Computed values

PET-OMat-S (machine-learned potential) predicts that Al<sub>3</sub>P<sub>2</sub>Sb (#119) (keeping the Al<sub>3</sub>P<sub>2</sub>As lattice) has a min. optical phonon freq. at Γ (imag. as negative) of 62.52 cm⁻¹.

MACE-MPA-0+D3(BJ) (machine-learned potential) predicts that silver aluminium telluride (#122) (ε<sub>biax</sub> = -1.6% in the (110) plane) has an E<sub>strain</sub> of 3.195 meV/atom and an average in-plane stress (tensile positive) of -1.051 GPa.

r2SCAN gives Sr2MgTeO6 (C2/m) (on the lattice of Sr2PdTeO6) a mean nearest-neighbour distance of 2.054 Å and a ⟨d⟩ from the Mg site to its 4 NNs of 1.982 Å.

PBEsol+SOC gives RbY2CsS4 (P-6m2) a formation energy from the elements of -1.92 eV per atom.

LDA predicts that BaCu<sub>2</sub>BP (#107) has an atomic volume of 16.7 Å³ per atom.

vdW-DF2 gives Mg2Sc2MoWO8 (C2/m) (+1.5% uniaxial strain along [010]) (remark: not the ground state; doubtful: the run may have ended in a false, metastable or unconverged electronic or spin state) a largest local spin magnetic moment μ<sub>spin</sub> of 0.000 Bohr magnetons.

OFR2 predicts that Ta<sub>3</sub>W<sub>5</sub> (#229) has a density of states within about 0.2 eV of the Fermi energy of 0.491 states/eV per atom.

PBEsol gives 8H-silicon carbide (#186) (pressure: 4 GPa) (remark: without LO-TO splitting) a top zone-centre optical mode of 961 cm⁻¹. In the lab, SiC (3-layer polytype, F-43m) at ambient pressure shows a highest zone-centre phonon of 795 cm⁻¹ (Raman).

HSE06 predicts that Ta<sub>2</sub>Au<sub>2</sub>In (#139) (keeping the Ta<sub>2</sub>Rh<sub>2</sub>In lattice) has a density of states within about 0.2 eV of the Fermi energy of 0.514 states/eV per atom.

SCAN predicts that Cd<sub>6</sub>PbTe<sub>7</sub> (#160) (remark: doubtful: it includes the strain energy of another functional's geometry) has a formation energy from the elements of -0.43 eV per atom.

HSE06 predicts that CdCaTe<sub>2</sub> (#123) has a calculated band gap of 0.00 eV.

r2SCAN predicts that Si<sub>3</sub>C (#164) (under uniaxial strain of +3% in the [11-20] direction, other dimensions fixed) (remark: without LO-TO splitting) has a top zone-centre optical mode of 734 cm⁻¹.

MACE-MPA-0 (machine-learned potential) gives Ca<sub>4</sub>Nb<sub>2</sub>S<sub>9</sub> (#176) (remark: without LO-TO splitting) a top zone-centre optical mode of 407 cm⁻¹.

PET-OMAD-S (machine-learned potential) gives Cu2HgSiSe4 (I-42m) (-1.5% biaxial strain in the (001) plane) (remark: without LO-TO splitting) a top zone-centre optical mode of 409 cm⁻¹.

HSE06 gives BaMg<sub>2</sub>Au<sub>2</sub> (#139) a density of states within about 0.2 eV of the Fermi energy of 0.409 states/eV per atom, a VRH shear modulus G of 19.15 GPa, a modulus of elasticity (Hill average) of 50.32 GPa, a single-crystal elastic constant C11 of 66.44 GPa, a single-crystal elastic constant C12 of 34.75 GPa and a single-crystal elastic constant C13 of 34.07 GPa.

PBEsol gives Li<sub>4</sub>CuNF<sub>2</sub> (#71) a formation energy from the elements of -1.47 eV per atom.